{"formula": "ZnGa2SnO6", "sg": "R3", "case": "uniaxial [11-20] strain of +1%", "xc": "PET-MAD-S 1.6 (machine-learned potential)", "E_strained − E_unstrained [meV per atom]": 0.766, "applied uniaxial stress (σ > 0 for tension) [GPa]": 2.382}
{"formula": "Al5P2AsSb2", "sg": "R3m", "case": "ordering with R3m symmetry, 43% of pairs unlike", "xc": "PBEsol", "computed E_gap [eV]": 0.43}
{"formula": "ordered Al0.5Ga1.5O3", "sg": "R3", "measured": "Al0.5Ga1.5O3 (alloy, monoclinic beta, C2/m): band gap = 5.15 eV (film, XPS energy loss onset)", "xc": "GW (G₀W₀@PBE)", "computed E_gap [eV]": 5.42}
{"formula": "NaCdI3", "sg": "R-3", "xc": "vdW-DF2", "average volume per atom [Å^3/atom]": 39.7}
{"formula": "LaVO3", "sg": "Imma", "measured": "LaVO3 (Pnma): volume = 12.11 Å³/atom (diffraction)", "xc": "r2SCAN", "average volume per atom [Å^3/atom]": 12.1}
{"formula": "PbHfS3", "sg": "R3c", "measured": "PbHfS3 (Pnma): volume = 23.40 Å³/atom (diffraction)", "xc": "HSE06", "average volume per atom [Å^3/atom]": 23.8}
{"formula": "TiCu2Ga5", "sg": "I4/mmm", "case": "(001)-plane biaxial strain: -0.5%", "xc": "r2SCAN", "average volume per atom [Å^3/atom]": 14.3}
{"formula": "C16H12Se2", "sg": "P21/c", "xc": "rVV10", "remark": "doubtful: the result may have an error that comes from the set-up or the analysis", "CBM effective mass [m0]": 6.11}
{"formula": "RbLiHgTe2", "sg": "I-4m2", "case": "lattice parameters set to CsLiHgTe2 values", "xc": "PET-MAD-S 1.6 (machine-learned potential)", "GH [GPa]": 8.06, "E_VRH [GPa]": 20.53, "stiffness matrix element C11 [GPa]": 40.97, "stiffness matrix element C12 [GPa]": 0.26, "stiffness matrix element C13 [GPa]": 6.65, "stiffness matrix element C33 [GPa]": 27.78}
{"formula": "Pt2In", "sg": "P63/mmc", "case": "(0001)-plane biaxial strain: +1%", "xc": "HSE06", "DOS within ~0.2 eV of EF [states/eV per atom]": 0.227, "E_strained − E_unstrained [meV per atom]": 4.334, "average in-plane stress (tensile positive) [GPa]": 4.028}
{"formula": "Y3Rh2AuIn3", "sg": "P-62m", "xc": "PBEsol", "ΔEf [eV per atom]": -0.76}
{"formula": "Cu5Co3Ni6", "sg": "Cm", "xc": "PET-OMat-S (machine-learned potential)", "average volume per atom [Å^3/atom]": 11.2}